{"compound": "RbNiAsF6", "space_group": "P3, no. 143", "method": "DFT-HSE06", "magnetic moment per atom [μ_B/atom]": 0.22}
{"compound": "B2 NiMn", "system": "uniaxial strain ∥ [111]: +1.5%", "method": "DFT-HSE06", "magnetic moment per atom [μ_B/atom]": 2.50}
{"compound": "Ti2PtAu", "space_group": "P4/mmm, no. 123", "system": "lattice fixed to that of Ti2PtPd", "method": "DFT-PBEsol", "magnetic moment per atom [μ_B/atom]": 0.00}
{"compound": "Mn2Fe3", "space_group": "Fmmm, no. 69", "system": "P = 12 GPa", "method": "DFT-HSE06", "remark": "doubtful: the cell isn't fully relaxed", "magnetic moment per atom [μ_B/atom]": 3.09}
{"compound": "Co4GaSn3", "space_group": "Pmmm", "method": "DFT (LDA)", "magnetic moment per atom [μ_B/atom]": 0.37}
{"compound": "YMn2O6", "space_group": "P-31m, no. 162", "method": "DFT-HSE06", "magnetic moment per atom [μ_B/atom]": 0.56}
{"compound": "RhNiCuSn", "space_group": "F-43m, no. 216", "system": "lattice fixed to that of RhNiCuGa", "method": "DFT-PBEsol", "remark": "doubtful", "magnetic moment per atom [μ_B/atom]": 0.00}
{"compound": "rhombohedral perovskite LaNiO3", "method": "r2SCAN+rVV10", "magnetic moment per atom [μ_B/atom]": 0.20}
{"compound": "MnRuCoAl", "space_group": "F-43m, no. 216", "method": "WC", "magnetic moment per atom [μ_B/atom]": 0.75}
{"compound": "BaMn2BiAs", "space_group": "I4mm, no. 107", "method": "DFT-r2SCAN", "remark": "not the ground state; doubtful: it relaxed to a cell whose proportions differ from the given one's by over 8%", "magnetic moment per atom [μ_B/atom]": 1.83}
{"compound": "tetragonal Heusler FeRh2Sn", "method": "revTPSS", "remark": "not the ground state", "magnetic moment per atom [μ_B/atom]": 0.00, "observed": "saturation moment per atom = 0.925 μB"}
{"compound": "LaFe2SbAs", "space_group": "Cmcm", "method": "rev-vdW-DF2", "magnetic moment per atom [μ_B/atom]": 0.69}
{"compound": "Gd2CoIr5Pt4", "space_group": "Immm, no. 71", "method": "HISS", "remark": "doubtful: the cell isn't fully relaxed", "magnetic moment per atom [μ_B/atom]": 1.34}
{"compound": "Heusler VRu2Si", "method": "MS-B86bl", "remark": "not the ground state", "magnetic moment per atom [μ_B/atom]": 0.25}
{"compound": "Fe3CoNi2", "space_group": "P4/mmm, no. 123", "method": "DFT-PBEsol", "magnetic moment per atom [μ_B/atom]": 1.72}
{"compound": "Ti4Cd3Hg", "space_group": "I4/mmm, no. 139", "method": "DFT-HSE06", "magnetic moment per atom [μ_B/atom]": 0.70}
{"compound": "MnGa2In6", "space_group": "P-62m, no. 189", "method": "HSE12", "magnetic moment per atom [μ_B/atom]": 0.46}
{"compound": "KLa2FeO6", "space_group": "R-3", "method": "TPSSh", "magnetic moment per atom [μ_B/atom]": 0.30}
{"compound": "Mn3CrAl2B4", "space_group": "Cm, no. 8", "method": "optB88-vdW+SOC", "magnetic moment per atom [μ_B/atom]": 0.03}
{"compound": "L12 Ni3Co", "method": "r2SCAN+rVV10", "remark": "doubtful: the cells may be in different spin or electronic states, so their differences needn't come from the stated change", "magnetic moment per atom [μ_B/atom]": 1.03, "observed": "Ni3Co (alloy, Fm-3m): saturation moment per atom = 0.9625 μB (magnetic induction)"}
{"compound": "MnGa", "space_group": "P213, no. 198", "method": "HISS", "magnetic moment per atom [μ_B/atom]": 2.08}
{"compound": "ZrCoNiSi2", "space_group": "I-4m2, no. 119", "system": "uniaxial strain ∥ [001]: -2%", "method": "DFT-PBEsol", "magnetic moment per atom [μ_B/atom]": 0.13}
{"compound": "MnC4", "space_group": "Pnnm", "system": "on the lattice of MnB4", "method": "DFT-r2SCAN", "remark": "doubtful", "magnetic moment per atom [μ_B/atom]": 0.36}
{"compound": "VRhSb", "space_group": "F-43m, no. 216", "system": "P = 5 GPa", "method": "TM", "magnetic moment per atom [μ_B/atom]": 0.33}
{"compound": "Fe3PbGe2", "space_group": "P-6m2, no. 187", "method": "PBEsol+SOC", "magnetic moment per atom [μ_B/atom]": 1.01}
{"compound": "CuGeF6", "space_group": "P-1, no. 2", "system": "-1.5% biaxial strain parallel to (001)", "method": "MS-B86bl", "magnetic moment per atom [μ_B/atom]": 0.12}
{"compound": "ScMnFe3Co", "space_group": "R3m, no. 160", "method": "DFT-PBEsol", "magnetic moment per atom [μ_B/atom]": 1.66}
{"compound": "Co3Ge", "space_group": "Pm-3m, no. 221", "method": "DFT (LDA)", "magnetic moment per atom [μ_B/atom]": 0.29}
{"compound": "Co2NiZnN", "space_group": "P4/mmm", "method": "SCAN", "remark": "doubtful: the cells may be in different spin or electronic states, so their differences needn't come from the stated change", "magnetic moment per atom [μ_B/atom]": 0.59}
{"compound": "TaCo3Zn2", "space_group": "P4/mmm", "method": "DFT (LDA)", "magnetic moment per atom [μ_B/atom]": 0.00}
{"compound": "Cu2FeSiSe4", "space_group": "Fmm2, no. 42", "method": "OFR2", "magnetic moment per atom [μ_B/atom]": 0.00}
{"compound": "CrAlS3", "space_group": "Cmc21, no. 36", "method": "DFT (LDA)", "magnetic moment per atom [μ_B/atom]": 0.60}